Computed values

- Ge2SnSiO8 [#1]: HSE06@PBE calculated band gap 5.17 eV
- hexagonal La2O3 [P-3m1], +1% uniaxial strain along [0001]: PBE+D3(BJ) calculated band gap 3.87 eV [experimental value: unstrained La2O3 (P-3m1): band gap 5.4 eV (single crystal, optical absorption edge)]
- KHF2 [I4/mcm], +0.75% uniaxial strain along [100]: PBE calculated band gap 7.65 eV
- Ag3AsSe3 [#161]: PBE+D3(BJ) calculated band gap 0.82 eV
- HfBaO2S [#123]: PBE calculated band gap 2.07 eV
- Sn3Zn2HgP6 [#115], biaxial ε∥ = -3%, (001) plane: PBEsol+D3 (remark: doubtful: the gap is so narrow that the bands may be crossed or inverted) calculated band gap 0.11 eV
- LiSbSe2 [#166]: HSE06@PBE calculated band gap 1.00 eV
- In5P2As3 [#160]: HSEsol calculated band gap 0.63 eV [experimental value: In5P2As3 (alloy, F-43m): band gap 0.79 eV (film, 77 K, photoluminescence)]
- Al2PdRu [#123], using the RuNiAl2 cell parameters: PBEsol calculated band gap 0.00 eV
- TiZrPb2O6 [#160]: HSE06 calculated band gap 4.16 eV
- PbCdO2 [#99], pressure: 3 GPa: PBE0@PBE calculated band gap 2.75 eV
- Sn6S5Se [#164], using the Pb6S5Se cell parameters: r2SCAN calculated band gap 0.00 eV
- α-Ga2O3, biaxial ε∥ = +2.4%, (0001) plane: r2SCAN calculated band gap 3.08 eV [experimental value: unstrained Ga2O3 (α, corundum, R-3c): band gap 5.1 eV]
- PtZrS2Se2 [#6], using the TiPtS2Se2 cell parameters: HSEsol calculated band gap 0.53 eV
- SnSSe, 2D slab: HSE03 calculated band gap 1.51 eV
- Sb2Te3 [#15], pressure: 2 GPa: HSE06 calculated band gap 0.00 eV [experimental value: Sb2Te3 (phase not stated) at ambient pressure: band gap 0.3 eV (thermal gap, slowly crystallized samples; zero gap also reported)]